Compound; Space group; System; Functional; Remark; Highest zone-center phonon frequency [cm⁻¹]; experiment
orthorhombic RbTlLi2Cd2Te4; C222, #21; -; PBEsol; without LO-TO splitting; 303; -
orthorhombic La3Fe2Ge2; Immm, #71; -; HSE06; without LO-TO splitting; 326; -
monoclinic C5H8Cl8V2O5; P21/c, #14; -; PET-OMat-S+D3(BJ) (machine-learned potential); without LO-TO splitting; 3148; -
tetragonal NbCo3Al2; P4/mmm, #123; -; MACE-MPA-0 (machine-learned potential); without LO-TO splitting; 346; -
rhombohedral HfTaCr2C4; R-3m, #166; -; PET-OMat-S (machine-learned potential); without LO-TO splitting; 659; -
triclinic C8H7BrO2Ru; P-1, #2; at a pressure of 6 GPa; r2SCAN+D3(BJ); without LO-TO splitting; 3361; -
tetragonal Pt8Ag; I4/mmm, #139; -; PBEsol; without LO-TO splitting; 189; -
CrTe2; -; freestanding sheet; PET-OMat-S (machine-learned potential); without LO-TO splitting; 228; -
orthorhombic TaTiCo10; Pmmm, #47; -; SevenNet-0 (machine-learned potential); without LO-TO splitting; 246; -
orthorhombic TaCuAl; Imma, #74; -; HISS; without LO-TO splitting; 510; -
Mo7Ni; P2/m; -; MACE-MPA-0 (machine-learned potential); without LO-TO splitting; 227; -
tetragonal RbMg4Sb3; P4/mmm, #123; -; AM05; without LO-TO splitting; 272; -
Zn2GeO4; R-3; -3% uniaxial strain along [0001], other dimensions held; rigid-ion Morse (force field); without LO-TO splitting; 913; unstrained Zn2GeO4 (R-3): highest zone-centre phonon = 802 cm⁻¹ (micro-Raman)
β-InSe; P63/mmc; -1% uniaxial strain along [0001]; LDA; without LO-TO splitting; 236; unstrained InSe (P63/mmc): highest zone-centre phonon = 227 cm⁻¹ (micro-Raman at room temperature)
rhombohedral Mg2LuBiO6; R3, #146; -; MACE-MPA-0 (machine-learned potential); without LO-TO splitting; 596; -
tetragonal ordered Ge0.125Si0.875; I-42m, #121; -; GFN1-xTB (tight binding); without LO-TO splitting; 440; -
orthorhombic KCNSe; Pbcm, #57; -; PBEsol; without LO-TO splitting; 2049; KCNSe (P21/c): highest zone-centre phonon = 2074 cm⁻¹ (powder, Raman)
LaPdGa; P-6m2; -; PET-OMAD-S (machine-learned potential); "doubtful: it relaxed to a cell whose proportions differ from the given one's by over 8%; without LO-TO splitting"; 175; -
C15 ZrCo2; -; +1.5% (001) biaxial strain, out-of-plane dimension fixed; r2SCAN; without LO-TO splitting; 281; -
tetragonal Ba5Hf4Te13; I4/mmm, #139; -; MACE-MPA-0 (machine-learned potential); without LO-TO splitting; 171; -
monoclinic Sr3Cd2P4; C2/m, #12; -; PET-MAD-S 1.6 (machine-learned potential); without LO-TO splitting; 389; -
BaLuP2O8; P-3m1; -; PBEsol; without LO-TO splitting; 1010; -
RhNi7; Fm-3m; -; r2SCAN; without LO-TO splitting; 306; -
rhombohedral Ag3Cu3Al; R3m, #160; -; EAM (force field); without LO-TO splitting; 279; -
orthorhombic CaRuIn; Pnma, #62; -; PBEsol; without LO-TO splitting; 205; -
rhombohedral Ni4In3Sn3Sb2; R3m, #160; -; MACE-MPA-0 (machine-learned potential); without LO-TO splitting; 171; -
Rh5NiAl6; Cmmm; -; SevenNet-l3i5 (machine-learned potential); without LO-TO splitting; 382; -
orthorhombic Co4RuNiAl2; Cmmm, #65; -; MACE-MPA-0 (machine-learned potential); without LO-TO splitting; 327; -
trigonal C6H10O3; P32, #145; at a pressure of 6 GPa; r2SCAN+D3(BJ); without LO-TO splitting; 3353; -
orthorhombic MgLa3N; Pmmm, #47; -; PBEsol; without LO-TO splitting; 331; -
Y2Ag5Si2; P4/mmm; -; PBEsol; without LO-TO splitting; 443; -
orthorhombic ordered Si0.5Ge0.25Sn0.25; Pmm2, #25; biaxial ε∥ = +3%, (001) plane; r2SCAN; without LO-TO splitting; 421; -